{"formula": "potassium cobalt fluoride KCoF₄", "sg": "No. 62", "xc": "r²SCAN+U", "largest atom-resolved magnetic moment [Bohr magnetons]": 3.09, "saturation magnetisation μ_0M_s [T]": 0.00, "energetic preference for ferromagnetism over the lowest-lying alternative ordering [meV per magnetic atom]": -90}
{"formula": "Ce-Ni-Zn compound CeNiZn", "sg": "No. 189", "xc": "r²SCAN", "largest atom-resolved magnetic moment [Bohr magnetons]": 0.37, "saturation magnetisation μ_0M_s [T]": 0.09, "abs(P(E_F)) [%]": 20, "energetic preference for ferromagnetism over the lowest-lying alternative ordering [meV per magnetic atom]": 4}
{"formula": "ReCl4", "sg": "P2/c", "xc": "r²SCAN+rVV10", "largest atom-resolved magnetic moment [Bohr magnetons]": 1.63, "saturation magnetisation μ_0M_s [T]": 0.00, "energetic preference for ferromagnetism over the lowest-lying alternative ordering [meV per magnetic atom]": -15.3}
{"formula": "AgCrS2", "sg": "Fd-3m", "xc": "r²SCAN+rVV10", "largest atom-resolved magnetic moment [Bohr magnetons]": 2.87, "saturation magnetisation μ_0M_s [T]": 0.51, "energetic preference for ferromagnetism over the lowest-lying alternative ordering [meV per magnetic atom]": 10, "measured": "AgCrS2 (R3m): ordered moment 2.66 μB (for Cr, at 1.5 K, by neutron diffraction, on a powder)"}
{"formula": "Na3FeF6", "sg": "P21/c", "xc": "GGA-PBE", "largest atom-resolved magnetic moment [Bohr magnetons]": 3.92, "saturation magnetisation μ_0M_s [T]": 0.00, "energetic preference for ferromagnetism over the lowest-lying alternative ordering [meV per magnetic atom]": -1}
{"formula": "uranium rhodium silicide URhSi", "sg": "No. 62", "xc": "r²SCAN", "largest atom-resolved magnetic moment [Bohr magnetons]": 2.23, "saturation magnetisation μ_0M_s [T]": 0.00, "abs(P(E_F)) [%]": 0.0, "energetic preference for ferromagnetism over the lowest-lying alternative ordering [meV per magnetic atom]": -31, "measured": "ordered moment 0.5 μB (for U), saturation moment per atom 0.1903 μB (single crystal, 2 K, SQUID magnetometry)"}
{"formula": "Mn3Fe3Al2C", "sg": "R3m", "xc": "r²SCAN", "largest atom-resolved magnetic moment [Bohr magnetons]": 2.62, "saturation magnetisation μ_0M_s [T]": 1.65, "abs(P(E_F)) [%]": 50, "energetic preference for ferromagnetism over the lowest-lying alternative ordering [meV per magnetic atom]": 60}
{"formula": "scandium titanium hydride ScTi₂H₄", "sg": "No. 227", "xc": "GGA-PBEsol", "largest atom-resolved magnetic moment [Bohr magnetons]": 0.12, "saturation magnetisation μ_0M_s [T]": 0.17, "abs(P(E_F)) [%]": 86, "energetic preference for ferromagnetism over the lowest-lying alternative ordering [meV per magnetic atom]": 11}
{"formula": "strontium manganese copper arsenide SrMnCuAs₂", "sg": "No. 119", "xc": "r²SCAN", "largest atom-resolved magnetic moment [Bohr magnetons]": 3.80, "saturation magnetisation μ_0M_s [T]": 0.45, "abs(P(E_F)) [%]": 100, "energetic preference for ferromagnetism over the lowest-lying alternative ordering [meV per magnetic atom]": 80.7}
{"formula": "potassium lithium manganese telluride KLiMnTe₂", "sg": "No. 119", "xc": "r²SCAN+rVV10", "largest atom-resolved magnetic moment [Bohr magnetons]": 4.29, "saturation magnetisation μ_0M_s [T]": 0.00, "energetic preference for ferromagnetism over the lowest-lying alternative ordering [meV per magnetic atom]": -90.9}
{"formula": "Cs₂Ni₂As₄O₁₁", "sg": "No. 143", "xc": "r²SCAN+U", "largest atom-resolved magnetic moment [Bohr magnetons]": 1.72, "saturation magnetisation μ_0M_s [T]": 0.00, "energetic preference for ferromagnetism over the lowest-lying alternative ordering [meV per magnetic atom]": -5}
{"formula": "calcium iron oxide Ca₂Fe₃O₈", "sg": "No. 2", "xc": "r²SCAN", "largest atom-resolved magnetic moment [Bohr magnetons]": 3.03, "saturation magnetisation μ_0M_s [T]": 0.00, "energetic preference for ferromagnetism over the lowest-lying alternative ordering [meV per magnetic atom]": -164.4}
{"formula": "lithium vanadium telluride LiVTe₂", "sg": "No. 12", "xc": "r²SCAN+rVV10", "largest atom-resolved magnetic moment [Bohr magnetons]": 2.12, "saturation magnetisation μ_0M_s [T]": 0.26, "abs(P(E_F)) [%]": 81, "energetic preference for ferromagnetism over the lowest-lying alternative ordering [meV per magnetic atom]": 8}
{"formula": "SmZrSb", "sg": "I4/mmm", "xc": "r²SCAN", "remark": "4f moments left out; the magnetic order is undecided", "largest atom-resolved magnetic moment [Bohr magnetons]": 0.13, "saturation magnetisation μ_0M_s [T]": 0.08, "abs(P(E_F)) [%]": 22, "energetic preference for ferromagnetism over the lowest-lying alternative ordering [meV per magnetic atom]": 1}
{"formula": "rubidium manganese fluoride Rb₃Mn₂F₉", "sg": "No. 166", "xc": "r²SCAN+U+rVV10", "remark": "the magnetic order is undecided", "largest atom-resolved magnetic moment [Bohr magnetons]": 3.38, "saturation magnetisation μ_0M_s [T]": 0.45, "abs(P(E_F)) [%]": 100, "energetic preference for ferromagnetism over the lowest-lying alternative ordering [meV per magnetic atom]": 0.0}
{"formula": "Mn₃Pb₂Ge₂O₁₂", "sg": "No. 148", "xc": "r²SCAN+rVV10", "remark": "the magnetic order is undecided", "largest atom-resolved magnetic moment [Bohr magnetons]": 2.63, "saturation magnetisation μ_0M_s [T]": 0.00, "energetic preference for ferromagnetism over the lowest-lying alternative ordering [meV per magnetic atom]": 0.0}
{"formula": "ZrBr2", "sg": "P-1", "xc": "r²SCAN+rVV10", "largest atom-resolved magnetic moment [Bohr magnetons]": 0.22, "saturation magnetisation μ_0M_s [T]": 0.00, "energetic preference for ferromagnetism over the lowest-lying alternative ordering [meV per magnetic atom]": -47}
{"formula": "rhombohedral lanthanum nickel manganite", "sg": "No. 148", "xc": "r²SCAN+U", "largest atom-resolved magnetic moment [Bohr magnetons]": 2.73, "saturation magnetisation μ_0M_s [T]": 0.50, "measured": "La2NiMnO6 (double perovskite): ordered moment 3 μB (ceramic, for Mn, neutron diffraction); La2NiMnO6 (double perovskite, P21/c): saturation moment per atom 0.496 μB (ceramic, low temperature)"}
{"formula": "NaLaCo4P4", "sg": "P4/mmm", "xc": "r²SCAN", "remark": "the magnetic order is undecided", "largest atom-resolved magnetic moment [Bohr magnetons]": 0.58, "saturation magnetisation μ_0M_s [T]": 0.19, "abs(P(E_F)) [%]": 14, "energetic preference for ferromagnetism over the lowest-lying alternative ordering [meV per magnetic atom]": 0.0}
{"formula": "VRuAsO₆", "sg": "No. 102", "xc": "r²SCAN", "largest atom-resolved magnetic moment [Bohr magnetons]": 0.88, "saturation magnetisation μ_0M_s [T]": 0.00, "abs(P(E_F)) [%]": 100}
{"formula": "Mn₃YLa₂P₃O₃", "sg": "No. 67", "xc": "r²SCAN", "largest atom-resolved magnetic moment [Bohr magnetons]": 3.69, "saturation magnetisation μ_0M_s [T]": 0.00, "energetic preference for ferromagnetism over the lowest-lying alternative ordering [meV per magnetic atom]": -522}
{"formula": "CoAuGa3", "sg": "P4/nmm", "xc": "r²SCAN", "largest atom-resolved magnetic moment [Bohr magnetons]": 0.87, "saturation magnetisation μ_0M_s [T]": 0.11, "abs(P(E_F)) [%]": 2, "energetic preference for ferromagnetism over the lowest-lying alternative ordering [meV per magnetic atom]": 11.1}
{"formula": "manganese distannide (MnSn₂)", "sg": "No. 140", "xc": "GGA-PBE", "largest atom-resolved magnetic moment [Bohr magnetons]": 2.69, "saturation magnetisation μ_0M_s [T]": 0.00, "abs(P(E_F)) [%]": 0.0, "energetic preference for ferromagnetism over the lowest-lying alternative ordering [meV per magnetic atom]": -11, "measured": "ordered moment 2.33 μB (for Mn)"}
{"formula": "Ni₂Ce₃Ge₂N₃", "sg": "No. 139", "xc": "r²SCAN", "largest atom-resolved magnetic moment [Bohr magnetons]": 0.80, "saturation magnetisation μ_0M_s [T]": 0.00, "abs(P(E_F)) [%]": 0.0, "energetic preference for ferromagnetism over the lowest-lying alternative ordering [meV per magnetic atom]": -9}